Calculated properties

With GGA-PBEsol, we obtain for a neutral fluorine monovacancy (site 3 of 3) in a sheet of MgSb2F8 (33-site supercell) (remark: doubtful) an E_vac − E_CBM of 4.00 eV.

Calculations on Hf2CN4(10-11) (space group #164) (11.3 Å thin film) with vdW-DF-C09 yield an E_vac − E_CBM of 2.90 eV.

Calculations on a (10-11) slab of rubidium hafnium chloride (around 12 Å thick, {111} surface in the parent cubic setting, substitutional Tl on the outermost Rb sites) with GGA-PBEsol yield an E_vac − E_CBM of 3.45 eV.

Calculations on a 2D form of 2H-MoSSe (number of layers: 2) with DFT-LDA (remark: doubtful) yield an E_vac − E_CBM of 5.31 eV.

Calculations on a sheet of ZrS2Br2 with HISS yield an E_vac − E_CBM of 4.25 eV.

Calculations on a 2D form of SnZnS2 (space group #186) (1 layer thick) with r2SCAN+rVV10 (remark: doubtful) yield an E_vac − E_CBM of 3.22 eV.

With r2SCAN meta-GGA, we obtain for a neutral tin-on-platinum antisite defect (site 1 of 2) in a sheet of SnPt3S8 (36-site supercell) an E_vac − E_CBM of 4.72 eV.

With GGA-PBEsol, we obtain for a 2D form of MnAs2F12 an E_vac − E_CBM of 5.85 eV.

Calculations on a (110)-oriented surface of frankdicksonite (barium fluoride) (4.3 Å thin film) with HISS+SOC yield an E_vac − E_CBM of 0.67 eV.

Calculations on Cs5CuSb2(11-20) (space group #166) (12.7 Å thin film) with r2SCAN meta-GGA yield an E_vac − E_CBM of 1.36 eV.

Calculations on a 2D form of Hf4ZrS8Te2 (space group #12) (number of layers: 2) with r2SCAN meta-GGA yield an E_vac − E_CBM of 5.01 eV.

With SCAN+rVV10, we obtain for the (100) surface of Pb2CdS3 (space group Imm2) (10.6 Å film) an E_vac − E_CBM of 4.20 eV.

With HISS, we obtain for MgNb2S4(001) (space group #58) (8.4 Å thin film) an E_vac − E_CBM of 3.99 eV.

With HSE06 hybrid DFT, we obtain for a (001) film of Ba2CuP2O8 (about 13 Å thick, with S for the outermost O) an E_vac − E_CBM of 5.81 eV.

Calculations on CsHS2O7(010) (space group #2) (7.6 Å thin film) with GGA-PBEsol yield an E_vac − E_CBM of 2.32 eV.

With r2SCAN meta-GGA, we obtain for orthorhombic strontium stannate(001) (space group #62) (8.6 Å thin film) an E_vac − E_CBM of 4.36 eV.

Calculations on the (001) surface of CdGa2GeO6 (space group C2/c) (5.2 Å film) with HSE06 hybrid DFT yield an E_vac − E_CBM of 4.52 eV.

Calculations on a sheet of UB2O6 (space group C2) (2 layers) with rVV10 yield an E_vac − E_CBM of 5.82 eV.

With SCAN+rVV10, we obtain for the (010) surface of BaAuBiSe3 (space group P21/m) (8.5 Å film) (remark: doubtful: the cells may differ in a second way, such as a distortion that only some of them made, so their differences needn't come from the stated change) an E_vac − E_CBM of 4.42 eV.

Calculations on Ca2MgAsSb(100) (space group #36) (4.4 Å thin film) with MS0 yield an E_vac − E_CBM of 2.74 eV.

With HSE06 hybrid DFT, we obtain for KVCl6(110) (space group #216) (6.8 Å thin film) an E_vac − E_CBM of 5.94 eV.

With HSE06 hybrid DFT, we obtain for CaMgSi2P4(100) (space group #82) (6.3 Å thin film) an E_vac − E_CBM of 5.44 eV.

With HSE06 hybrid DFT, we obtain for ordered Ge0.5Si0.5C(100) (space group #40) (7.9 Å thin film) an E_vac − E_CBM of 4.56 eV.

Calculations on a 2D form of Mo2SSe2Te with HISS (remark: doubtful) yield an E_vac − E_CBM of 3.57 eV.

Calculations on chlorine at the iodine position (site 2 of 2) in a sheet of Bi2SSeI2 (1 in every 12 substituted) with HISS (remark: doubtful) yield an E_vac − E_CBM of 4.47 eV.

Calculations on the (11-20) surface of MgCd3STe3 (space group P3m1) (11.1 Å film) with mBEEF yield an E_vac − E_CBM of 3.72 eV.

Calculations on KBa2BiO5(010) (space group #71) (12.9 Å thin film) with HISS+SOC yield an E_vac − E_CBM of 3.09 eV.

With r2SCAN+D3(BJ), we obtain for a sheet of InBiS (space group C2/m) (2 layers) an E_vac − E_CBM of 3.71 eV.

Calculations on LaZrSbO6(11-20) (space group #149) (10.8 Å thin film) with HSE12s yield an E_vac − E_CBM of 3.29 eV.

Calculations on Sc2InAlN4(110) (space group #123) (4.4 Å thin film) with r2SCAN+D3(BJ)-ATM yield an E_vac − E_CBM of 3.11 eV.

Measurements on CdS (P63mc) find an electron affinity of 4.66 eV (photoemission ionisation energy minus band gap). With r2SCAN meta-GGA, we obtain for the (11-20) surface of CdS (space group R3m) (6.2 Å film) an E_vac − E_CBM of 3.89 eV.

Calculations on TlSbO4(010) (space group #65) (10.8 Å thin film) with HSEsol yield an E_vac − E_CBM of 6.98 eV.